Benchmark for Eu2Si (Pnma)

Volume. Calculations give 29.97 Å³/atom with HSEsol, 28.94 Å³/atom with r2SCAN and 28.93 Å³/atom with PBE. Experiment gives 30.87 Å³/atom (diffraction).